Meep, on r²SCAN+U run on CoTaRe₂O₅ [Pm, #6], gap: HSE06, wavelength: 365, period: 100, width: 30, height: 150 finished: wire-grid extinction ratio at 365 nm = 20.5 dB, wire-grid transmittance at 365 nm = 66 %
HSE06 hybrid DFT run on ordered SnSe₀.₅S₀.₅ [Pmc2₁, #26] finished: formation energy = -0.43 eV/atom
r2SCAN meta-GGA run on CoBe₄Al [P6̄m2, #187] finished: net magnetic moment = 0.00 μB/atom
r²SCAN+U run on CaFeSb₄O₁₂ [P1̄, #2] finished: formation energy = -1.88 eV/atom
r2SCAN meta-GGA run on LiNi20Si2B6 [Fm-3m] finished: bulk modulus = 241 GPa
r²SCAN+rVV10, from the Fermi surface run on Li₂MgBi [Fm3̄m, #225] finished: mean plasma frequency = 6.02 eV
r²SCAN+rVV10 run on BaAs₂O₆ [C2, #5] finished: shear modulus = 32 GPa, Young's modulus = 82 GPa
r2SCAN meta-GGA run on ReB [P-6m2], (10-10) surface finished: surface energy = 3.25 J/m2
r2SCAN meta-GGA run on Zn₁₁SiSb₉As [P1, #1] finished: volume = 23.3 Å³/atom
r2SCAN meta-GGA run on Ba₂Al₆SnTe₁₂ [C2, #5] finished: density = 4.68 g/cm³, energy above competing phases = 17 meV/atom, cohesive energy = 3.54 eV/atom
r2SCAN meta-GGA run on La₂Ti₄O₁₁ [R3c, #161] finished: formation energy = -3.46 eV/atom
HSEsol, of the electrons alone, at long wavelengths run on LaSc₃C₃ [R3c, #161] finished: birefringence = 0.212, refractive index = 3.893
HSE06 hybrid DFT run on K₄Li₂WNiAs₄ [I222, #23] finished: calculated least direct gap = 1.26 eV
r²SCAN+U run on Ba₆Mn₅O₁₅ [R32, #155] finished: shear modulus = 50 GPa, Young's modulus = 130 GPa
r²SCAN+rVV10 run on CsSc(SeO₃)₂ [Pnma, #62] finished: volume = 16.7 Å³/atom; vs observed: volume 17.12 Å³/atom (298 K, diffraction)
r2SCAN meta-GGA run on Cs₁₂BaSn₅I₁₂ [P3m1, #156] finished: bulk modulus = 12 GPa
r2SCAN meta-GGA run on MoRe₃Si₄ [R3, #146] finished: shear modulus = 122 GPa, Young's modulus = 315 GPa
DFT (PBEsol) run on MgGa₄Al₃ [P4/mmm, #123] finished: density = 4.66 g/cm³, states at Fermi level = 0.37 per eV per atom
r²SCAN, from the Fermi surface run on Y₃Te₄ [R3̄m, #166] finished: mean plasma frequency in r2SCAN = 2.52 eV
r²SCAN+rVV10 run on BaPbSe₂ [I4₁/amd, #141] finished: net magnetic moment = 0.00 μB/atom
Boltzmann equation in r²SCAN+rVV10 run on ZnBe2Se3 [Cc], temperature: 300, grain: 20 finished: mean lattice thermal conductivity at 300 K by the Boltzmann equation in r2SCAN = 19.73 W/(m K), lattice thermal conductivity in its worst direction at 300 K by the Boltzmann equation in r2SCAN = 18.11 W/(m K), ratio of the best direction's lattice thermal conductivity to the worst's at 300 K by the Boltzmann equation in r2SCAN = 1.16, mean width of the phonons, as a share of their frequency, at 300 K by the Boltzmann equation in r2SCAN = 0.52 %, share of the lattice thermal conductivity that is tunnelling between modes at 300 K by the Boltzmann equation in r2SCAN = 0.58 %, mean lattice thermal conductivity in r2SCAN with dispersion forces at 300 K in grains of 20 nm = 3.6 W/(m K)
r²SCAN+rVV10 run on KYCd₂Te₄ [P3̄m1, #164] finished: density = 5.12 g/cm³, energy above competing phases = 35 meV/atom, cohesive energy = 3.30 eV/atom
r2SCAN meta-GGA run on Co5Pt4 [Fm-3m] finished: calculated band gap = 0.00 eV
r2SCAN meta-GGA run on L12 PtAu₃ finished: volume = 16.9 Å³/atom